Calculated properties

Formula; Space group; Functional; Result; experiment
bcc Co; -; PBEsol; "density 9.225 g/cm³; mean distance to the nearest neighbour 2.397 Å; lattice constant a 2.768 Å; mean distance from the Co site to its 8 nearest neighbours 2.397 Å"; "a = 2.827 Å (bcc); Co (P63/mmc): density = 8860 kg/m³ (at STP)"
Lu2GaBiO6; P-6m2; LDA; "density 8.848 g/cm³; mean distance to the nearest neighbour 2.088 Å; lattice constant a 3.644 Å; lattice constant c 11.82 Å; mean distance from the Bi site to its 5 nearest neighbours 2.197 Å"; -
MAX-phase Nb2CGe; -; r2SCAN; "density 7.827 g/cm³; mean distance to the nearest neighbour 2.337 Å; lattice constant a 3.262 Å; lattice constant c 12.45 Å; mean distance from the Nb site to its 3 nearest neighbours 2.212 Å"; density = 7.7 g/cm³ (theoretical density from lattice parameters), a = 3.232, c = 12.591 Å (293 K, powder XRD)
ordered MgS0.5Te0.5; P3m1; r2SCAN; "density 3.114 g/cm³; mean distance to the nearest neighbour 2.556 Å; lattice constant a 4.286 Å; lattice constant c 13.96 Å; mean distance from the Mg site to its 4 nearest neighbours 2.630 Å"; -
SnSi4; R-3m; PBEsol; "density 3.392 g/cm³; mean distance to the nearest neighbour 2.393 Å; lattice constant a 3.992 Å; lattice constant c 49.16 Å; mean distance from the Sn site to its 4 nearest neighbours 2.534 Å"; -
RbScRu2O6; I-42m; PBEsol; "density 6.221 g/cm³; mean distance to the nearest neighbour 2.043 Å; lattice constant a 5.524 Å; lattice constant c 7.499 Å; mean distance from the Rb site to its 20 nearest neighbours 2.998 Å"; -
cubic NaGeI3; -; PBEsol; "density 4.150 g/cm³; mean distance to the nearest neighbour 3.116 Å; lattice constant a 5.755 Å; mean distance from the Na site to its 12 nearest neighbours 4.069 Å"; -
AlPTe4; I222; r2SCAN+D3(BJ); "density 4.595 g/cm³; mean distance to the nearest neighbour 2.500 Å; lattice constant a 6.497 Å; lattice constant b 6.606 Å; lattice constant c 9.570 Å; mean distance from the Te site to its 2 nearest neighbours 2.550 Å"; -